## SrLaAu$_{2}$Sn$_{2}$ intermetallic [No. 12]
DFT (PBEsol) results
volume per atom: 26 A^3/atom

## VCo [Pm-3m]
PET-OMat-S (machine-learned potential) results
volume per atom: 12 A^3/atom

## MgLa3N [Pm-3m]
HSE06 hybrid DFT results
volume per atom: 28 A^3/atom

## CaCuTeF [No. 129]
HSE06 hybrid DFT results
volume per atom: 19 A^3/atom

## lanthanum diantimonide [No. 14]
DFT (PBEsol) results
volume per atom: 29 A^3/atom

## tantalum tungsten nitride (TaW$_{2}$N$_{3}$) [No. 157]
PET-OMAD-S (machine-learned potential) results
volume per atom: 12 A^3/atom

## Cd$_{4}$MgS$_{4}$Te [No. 119]
DFT (PBEsol) results
volume per atom: 26 A^3/atom

## TiO2-II [Pbcn]
HSE06 hybrid DFT results
volume per atom: 10 A^3/atom
measured: TiO2 (P42/mnm): volume = 10.41 Å³/atom (diffraction)

## cesium rubidium aluminum sulfide (CsRbAl$_{2}$S$_{4}$) [No. 5]
r2SCAN+SOC results
volume per atom: 30 A^3/atom

## hafnium silicide (Hf$_{3}$Si$_{2}$) [No. 127], -3% biaxial strain in the (110) plane
DFT (PBEsol) results
volume per atom: 17 A^3/atom

## cobalt nickel sulfide (CoNi$_{3}$S$_{4}$) [No. 215]
r2SCAN meta-GGA results
volume per atom: 16 A^3/atom

## Ni$_{3}$CuAl$_{2}$ intermetallic [No. 123]
optB86b-vdW results
volume per atom: 12 A^3/atom

## ordered Hf$_{0.75}$Zr$_{0.25}$ [No. 221]
MACE-MPA-0 (machine-learned potential) results
volume per atom: 22 A^3/atom

## yttrium gold silicide (YAu$_{2}$Si$_{2}$) [No. 139]
PET-MAD-S 1.6 (machine-learned potential) results
volume per atom: 18 A^3/atom

## sodium lithium magnesium telluride (NaLiMgTe$_{2}$) [No. 156]
DFT (PBEsol) results
volume per atom: 28 A^3/atom

## Ga2PAs [P3m1]
MACE-MPA-0+D3(BJ) (machine-learned potential) results
volume per atom: 22 A^3/atom